First-principles data

With HSE06+D3(BJ), we obtain for Ge2Bi2TeSe5 [Cm] a calculated band gap of 0.93 eV.
Experimentally, AgTaO3 (R3c) has a volume of 12.10 Å³/atom (diffraction). Calculations on AgTaO3 [C2/m] with r²SCAN yield a volume of 14.3 A^3/atom.
Calculations on Al₂Pt₂Rh [P3̄m1, No. 164] with HSE (remark: without LO-TO splitting) yield a maximum zone-center phonon frequency (no LO-TO splitting) of 347 cm^-1.
Calculations on C6N4 [P21/c] (at 1 GPa) with rVV10 (remark: without LO-TO splitting) yield a maximum zone-center phonon frequency (no LO-TO splitting) of 2258 cm^-1.
With HSE, we obtain for Al₈NiRh₃ [Pm3̄m, No. 221] a bulk modulus of 130 GPa.
Calculations on CdCsNaSe₂ [I4̄m2, No. 119] with SCAN+rVV10 yield a calculated minimum direct band gap of 1.753 eV.
Calculations on CsIrSe2 [P-3m1] (on the lattice of CsIrS2) with GGA-PBEsol (remark: doubtful) yield an average electronic part of the relative permittivity of 11.28 and a zero-frequency electronic refractive index (directional average) of 3.358.
Calculations on Ni₂SbSn [P6̄m2, No. 187] with PBEsol+DMFT yield a long-time d-shell moment in the paramagnet (maximum over sites) of 0.068 Bohr magnetons, a maximum equal-time d-shell moment of 0.965 Bohr magnetons and a quasiparticle mass renormalization of 1.230.
Calculations on Ag₃InSb₂ [I4/mmm, No. 139] with PET-OMat-S (machine-learned potential) yield a volume of 24.5 A^3/atom.
With PBEsol+D3(BJ), we obtain for Cl₂INa [P6₃/mmc, No. 194] an effective mass of electrons of 0.51 m_0.
With N12, we obtain for La₃NOSe₂ [C2/m, No. 12] a calculated band gap of 1.87 eV.
With PET-OMat-S (machine-learned potential), we obtain for Au₂CaP₂Sr [Imm2, No. 44] a bulk modulus of 65 GPa.